Computed values

HSE06@PBE predicts that a freestanding sheet of ordered W0.25Mo0.75S0.25Se1.75 (ε_biax = -1% in plane) (remark: doubtful) has an ionization energy of 5.53 eV.
PBE+D3 predicts that alpha-gallium(III) oxide (remark: doubtful: it includes the strain energy of another functional's geometry) has a formation energy of -1.87 eV per atom. Measurements on Ga2O3 (monoclinic, C2/m) find a formation enthalpy of -1089.1 kJ/mol (298 K).
SevenNet-l3i5 (machine-learned potential) predicts that rorisite (CaFCl) in No. 129 has a lowest zone-centre optic mode frequency (negative when imaginary) of 126.5 cm⁻¹.
EAM (force field) gives Fe4Co5Pt in Cmmm (-0.5% uniaxial strain along [001]) a volume per atom of 11.5 Å3/atom.
PET-OMAD-S (machine-learned potential) gives GaIn2P3 in No. 156 a volume per atom of 23.6 Å3/atom.
PET-OMAD-S (machine-learned potential) predicts that wurtzite aluminium phosphide (+2% [1-100] uniaxial strain) has a volume per atom of 20.7 Å3/atom.
PET-MAD-S 1.6 (machine-learned potential) predicts that Cu3F2Br4 in No. 139 has a lowest zone-centre optic mode frequency (negative when imaginary) of -35.96 cm⁻¹.
PBEsol predicts that Mn2ZnSe4 in No. 227 ((001) in-plane biaxial strain of -1%) has a near-Fermi-level density of states (DOS, window half-width ≈ 0.4 eV) of 0.567 states/eV per atom, a near-EF spin polarization of 14.62 %, a maximum spin magnetic moment on a single atom of 3.500 μB, a strain energy per atom of 0.597 meV per atom and an average in-plane stress (tensile positive) of -0.532 GPa.
PBE gives ordered Mg0.6Zn0.4S in No. 71 (ε = -3% along [010], all other strain components zero) an average electron effective mass of 0.29 mₑ.
SCAN gives rutile niobium dioxide (pressurized to 6 GPa) a near-Fermi-level density of states (DOS, window half-width ≈ 0.2 eV) of 0.428 states/eV per atom.
PBE predicts that Ge2Si5 in No. 74 has a formation energy of 0.01 eV per atom.
LDA gives K2SeBr6 (potassium hexabromoselenate) in No. 225 (+0.5% [110] uniaxial strain) a volume per atom of 29.1 Å3/atom. Measurements on unstrained K2SeBr6 (Fm-3m) find a volume of 30.91 Å³/atom (diffraction).